Computed values

Formula & Space group & Case & Theory & Remark & Result & observed \\
\hline
barium indium oxide & C2/m, #12 & - & r²SCAN & without LO-TO splitting & top zone-centre optical mode 586 cm^-1 & - \\
Ta-Au-Cu compound TaAu$_2$Cu & P4/mmm, #123 & - & PET-OMat-S (machine-learned potential) & - & c$_{44}$ 78.78 GPa; Poisson's ratio (Voigt–Reuss–Hill average) 0.364; longitudinal wave velocity of the polycrystalline aggregate 3.638 km/s; aggregate shear-wave velocity V$_S$ 1.683 km/s; Debye temperature Θ$_D$ from the average sound velocity 222.8 K & - \\
C$_7$Si$_4$Ti$_3$ & R3m, #160 & ε$_{biax}$ = -2% in the (10$\bar{1}$0) plane & r2SCAN+D3(BJ) & - & volume 11.0 A^3/atom & - \\
cadmium rhodium fluoride CdRhF$_6$ & R$\bar{3}$, #148 & - & PET-OMat-S (machine-learned potential) & - & volume 14.8 A^3/atom & - \\
C$_2$Mg$_4$SbSn & P$\bar{6}$m2, #187 & - & PET-OMAD-S (machine-learned potential) & - & volume 17.7 A^3/atom & - \\
HfV2C2 & Immm & - & r²SCAN & - & average DOS within approximately ±0.4 eV of the Fermi level 0.364 states/eV per atom & - \\
As$_5$BGa$_4$ & R3m, #160 & -0.5% axial strain in the [11$\bar{2}$0] direction & PBE0 & - & calculated lowest direct bandgap 1.292 eV; E$_{strain}$ 0.221 meV per atom; uniaxial tensile stress (negative in compression) -0.677 GPa & - \\
ScNi2Si2 & I4/mmm & - & SevenNet-l3i5 (machine-learned potential) & - & formation energy -0.81 eV atom⁻¹ & - \\
zirconium cobalt silicide ZrCoSi$_2$ & R$\bar{3}$m, #166 & - & PET-OMat-S (machine-learned potential) & - & lowest optical phonon frequency at Γ (imaginary shown as negative) 178.7 cm^-1 & - \\
Sc-Cd-Ga-Al compound ScCdGaAl & Pmmm, #47 & - & r2SCAN+SOC & - & formation energy -0.40 eV atom⁻¹ & - \\
gadolinium orthovanadate & P4/nbm, #125 & -3% [110] uniaxial strain, lateral dimensions fixed & r²SCAN & - & lowest optical phonon frequency at Γ (imaginary shown as negative) 108.0 cm^-1 & - \\
BIn$_4$NP$_4$ & R3m, #160 & - & PET-OMAD-S (machine-learned potential) & - & Hill shear modulus 33.26 GPa; aggregate Young's modulus Y (VRH) 87.60 GPa; c$_{11}$ 115.0 GPa; c$_{12}$ 56.73 GPa; c$_{13}$ 50.79 GPa; c$_{33}$ 182.1 GPa & - \\
gold silicide AuSi & Pnma, #62 & - & GGA-PBEsol & - & lowest optical phonon frequency at Γ (imaginary shown as negative) 38.49 cm^-1 & - \\
cadmium lanthanum oxide CdLa$_3$O & Pm$\bar{3}$m, #221 & +2% axial strain in the [110] direction & AM05 & without LO-TO splitting & top zone-centre optical mode 357 cm^-1 & - \\
Ta-Rh compound Ta$_3$Rh$_5$ & Cmmm, #65 & ε$_{biax}$ = +1.6% in the (001) plane & BEEF-vdW & - & volume 15.8 A^3/atom & - \\
magnesium boronitride & P4/mmm, #123 & ε$_{biax}$ = -3% in the (001) plane & HSE & - & calculated band-gap energy 1.59 eV & - \\
montroydite (HgO) & Pnma & +2.25% shear strain between [100] and [001] & r2SCAN+D3(BJ) & - & E$_{strain}$ 0.287 meV per atom; stress in shear 0.251 GPa & - \\
GeO$_8$Sn$_3$ & Pmmm, #47 & - & rigid-ion Morse (force field) & without LO-TO splitting & top zone-centre optical mode 904 cm^-1 & - \\
cesium rubidium aluminum fluoride Cs$_2$RbAlF$_6$ & Fm$\bar{3}$m, #225 & - & HSE & doubtful: it includes the strain energy of another functional's geometry & formation energy -3.29 eV atom⁻¹ & - \\
copper scandium oxide CuSc$_2$O & R3m, #160 & - & HSE & - & formation energy -1.43 eV atom⁻¹ & - \\
hafnium niobium nitride HfNbN$_2$ & P$\bar{6}$m2, #187 & 1:1 superlattice & rVV10 & - & volume 11.6 A^3/atom & - \\
α-lithium iodate & - & ε$_{biax}$ = +0.8% in the (0001) plane & HSE & - & calculated band-gap energy 5.13 eV & unstrained LiIO3 (P63): band gap 4.0 eV (room-temperature experimental gap) \\
sodium gold selenide Na$_3$AuSe$_2$ & R$\bar{3}$c, #167 & - & GGA-PBEsol & - & effective mass of electrons 0.34 m0 & - \\
Cl$_5$ORb$_2$W & I4mm, #107 & +1.5% [001] uniaxial strain, lateral dimensions fixed & BLYP & - & average DOS within approximately ±0.2 eV of the Fermi level 0.447 states/eV per atom & - \\